Simulation summary

rhombohedral KBOC (K3B6O10Cl) (R3m) (structure relaxed at the r²SCAN level) was studied in CAM-B3LYP, where its computed least direct gap equals 9.94 eV. tetragonal PbTl4Te3 (I4/mcm) was studied in revTPSS, where its computed least direct gap equals 0.08 eV. When it is measured, the band gap is 0.19 eV (tetragonal, single crystal, ellipsometry / UV-vis diffuse reflectance). triclinic strontium lithium nitridoaluminate (LiSrAl3N4) (P-1) (structure relaxed at the r²SCAN level) was studied in DD-RSH-CAM with spin-orbit coupling, where its computed least direct gap equals 5.20 eV. chalcopyrite silver indium telluride was studied in HSE, where its computed least direct gap equals 1.01 eV. Experimentally, it has a smallest direct gap of 1.12 eV (300 K, absorption). Within CAM-B3LYP, orthorhombic silver niobate (AgNbO3) (Pbcm) (structure relaxed at the r²SCAN level) is found to have a computed least direct gap of 6.31 eV. As measured, AgNbO3 (Pbcm) has an optical gap of 2.8 eV (roughly, at an unstated temperature, by optical absorption, on a polycrystal). orthorhombic ZnErCsTe3 (Cmcm) (r2SCAN+rVV10 optimized structure) was studied in G₀W₀@r2SCAN (remark: 4f levels left out), where its computed least direct gap equals 2.74 eV. When ZnErCsTe3 (Cmcm) is measured, the band gap is 2.12 eV (approximate value). double perovskite cesium sodium iron chloride (Fm-3m) was studied in MS2, where its computed least direct gap equals 1.59 eV. In experiments on it, the optical gap is 2.1 eV (roughly, at room temperature, by optical absorption and photoluminescence, on a single crystal). Within G₀W₀@r2SCAN, plus r2SCAN's shift by spin-orbit coupling, orthorhombic strontium thiogallate (SrGa2S4) (Fddd) (structure relaxed at the r²SCAN level) is found to have a computed least direct gap of 4.66 eV. Within LC-ωPBE, Li2In2SiS6 (Cc) (on the r2SCAN structure) is found to have a computed least direct gap of 8.31 eV. Experimentally, it has a band gap of 3.61 eV (powder). Within r2SCAN+rVV10, corrected for spin-orbit coupling, orthorhombic Cu3SbSe3 (Pnma) is found to have a computed least direct gap of 0.84 eV. AgAlTe2 (I-42d) was studied in HSE06, corrected for spin-orbit coupling, where its computed least direct gap equals 1.89 eV. Measurements on AgAlTe2 (I-42d) find a band gap of 2.27 eV (chalcopyrite, direct). Within r²SCAN, CsGeI3 (R3m) is found to have a computed least direct gap of 1.15 eV. In the lab, it shows a band gap of 1.6 eV. Within HSE, chalcopyrite CdGeAs2 (I-42d) is found to have a computed least direct gap of 0.44 eV. In the lab, it shows a band gap of 0.57 eV. Within r2SCANh, ferberite (iron tungstate) is found to have a computed least direct gap of 1.66 eV. Within r2SCAN+rVV10, olivine-type Mg2GeSe4 is found to have a computed least direct gap of 1.97 eV. In the lab, Mg2GeSe4 (Pnma) shows a band gap of 2.02 eV (orthorhombic, single crystal). Within TASK, Ag3CuS2 (I41/amd) (on the r2SCAN structure) is found to have a computed least direct gap of 0.91 eV. Measurements on it find an optical gap of 1.05 eV (jalpaite, I41/amd, optical reflectance).